Q: What does PBE give for chalcopyrite ZnSiP2 (I-42d, #122)?
A: The modulus of elasticity in shear (isotropic) is 53.9 GPa, the effective isotropic Young modulus Y is 133 GPa, the Poisson's ratio (polycrystalline average) is 0.237, the single-crystal elastic constant C11 is 135 GPa, the single-crystal elastic constant C12 is 56.3 GPa and the single-crystal elastic constant C13 is 61.1 GPa.

Task: estimate the B3LYP result for carlinite (Tl2S).
Answer: computed band gap Eg 1.7 eV
In experiments on it, the band gap is 1.12 eV (anti-CdI2-type superstructure, optical absorption).

Q: What does vdW-DF3-opt2 give for orthorhombic Fe1 Nd1 O3 (Pnma, #62)?
A: The formation energy from the elements is -2.6 eV/atom.
In experiments on it, the formation enthalpy is -1362 kJ/mol, or -2.824 eV/atom (298.15 K).

Q: What does G0W0 and the Wannier-Mott model, for the lowest exciton, which may be dark or indirect give for rock salt HoN (using the r²SCAN-relaxed structure) (remark: estimated for the indirect exciton, with the direct one at 1.34 eV, and with the binding by the Wannier–Mott model; 4f levels left out)?
A: The computed optical energy gap is 0.91 eV.
When HoN (Fm-3m) is measured, the smallest direct gap is 1.48 eV (film, optical spectroscopy).

Q: What does optB86b-vdW give for dolerophanite (Cu2O(SO4))?
A: The volume per atom is 12 Å³/atom.
As measured, it has a volume of 11.94 Å³/atom (diffraction).

Q: What does PBE0 give for orthorhombic B6 Na3 O13 V1 (P2_12_12_1, #19) (remark: it relaxed far from the starting structure)?
A: The formation energy from the elements is -2.5 eV/atom.

Task: estimate the r²SCAN+D4 result for bixbyite Sc2O3.
Answer: single-crystal elastic constant C33 291 GPa, single-crystal elastic constant C44 93.9 GPa and single-crystal elastic constant C66 93.9 GPa

Q: What does AM05 give for hexagonal Sc3In (P6_3/mmc, #194)?
A: The spin contribution to the Sc magnetic moment is 0.26 μB.
Measurements on it find an ordered moment of 0.045 μB (for Sc, zero-field magnetization extrapolated to T = 0).